{"compound": "In2GaP3", "space_group": "Cm", "system": "-1% biaxial strain in the (001) plane", "method": "GLLB-SC", "harmonic average of the effective mass of holes over crystal directions [mₑ]": 0.227}
{"compound": "rock-salt NaF", "system": "-2% equibiaxial strain in (001)", "method": "GW (G0W0 from PBE)", "theoretical direct gap Eg,dir [eV]": 11.09, "measured": "unstrained NaF (Fm-3m): band gap 11.5 eV (approximate)"}
{"compound": "SrTiO3", "space_group": "Amm2", "system": "+2% biaxial strain in the (010) plane", "method": "DFT-PBE", "volume per atom [A^3/atom]": 12.7, "measured": "unstrained SrTiO3 (Pm-3m): volume 11.91 Å³/atom (diffraction)"}
{"compound": "PtCrO2", "space_group": "C2/m", "system": "uniaxial [001] strain of +1.2%", "method": "DFT-PBEsol", "near-Fermi-level density of states (DOS, window half-width ≈ 0.4 eV) [states/eV per atom]": 0.203, "largest on-site spin moment [μB]": 2.550, "total energy per atom referenced to zero strain [meV atom⁻¹]": 1.779, "uniaxial stress (tension positive) [GPa]": 4.652}
{"compound": "Cu2ScGaO4", "space_group": "P-3m1", "method": "DFT-PBE", "theoretical direct gap Eg,dir [eV]": 1.421}
{"compound": "MgCdZn2O4", "space_group": "Amm2", "system": "+1.2% equibiaxial strain in (001)", "method": "DFT-PBE", "remark": "doubtful", "static dielectric constant": 9.9}
{"compound": "In3AlP4", "space_group": "P-43m", "method": "DFT-PBE", "volume per atom [A^3/atom]": 25.0}
{"compound": "HgBa2Ca2Fe3O8", "space_group": "P4/mmm", "method": "DFT-PBEsol", "magnetic moment [μB/atom]": 0.55}
{"compound": "HfZrSnSiSe8", "space_group": "Pmmm", "method": "DFT-PBEsol", "formation energy from the elements [eV/atom]": -0.64}
{"compound": "TiGeO4", "space_group": "Cmmm", "system": "under 5 GPa", "method": "DFT-PBEsol", "lowest ω_opt(Γ) (< 0 if imaginary) [cm-1]": 128.0}
{"compound": "SnTiS4", "space_group": "P-3m1", "method": "GW (G0W0 from PBE)", "theoretical bandgap energy [eV]": 1.15}
{"compound": "GeSiCSn", "space_group": "P3m1", "method": "DFT-PBEsol", "near-Fermi-level density of states (DOS, window half-width ≈ 0.2 eV) [states/eV per atom]": 0.071}